## Mo4SSe7 [Pm], +2.4% uniaxial strain along [100]
PET-MAD-S 1.6+D3(BJ) (machine-learned potential) results
volume per atom: 20.7 Å3/atom

## WMoSe4 [P-3m1], at 6 GPa
LDA results
volume per atom: 18.3 Å3/atom

## ZrSi4CGe4 [R3m], at 3 GPa
vdW-DF2 results
volume per atom: 20.9 Å3/atom

## Sc3In2N5 [R-3m], -1.6% biaxial strain in the (0001) plane
GGA-PBEsol results
volume per atom: 11.5 Å3/atom

## Cd2Hg3Se2Te3 [Imm2], +1.5% biaxial strain in the (001) plane
PET-OMat-S (machine-learned potential) results
volume per atom: 34.4 Å3/atom

## WMoGe2Si2 [P4mm]
PET-OMat-S (machine-learned potential) results
volume per atom: 14.5 Å3/atom

## Cs2SnCl3I3 [R3m]
GGA-PBEsol results
volume per atom: 38.4 Å3/atom

## TiCrP [P-62m], at 15 GPa
r²SCAN results
volume per atom: 11.9 Å3/atom
expt.: TiCrP (P-62m) at ambient pressure: volume = 12.96 Å³/atom (diffraction)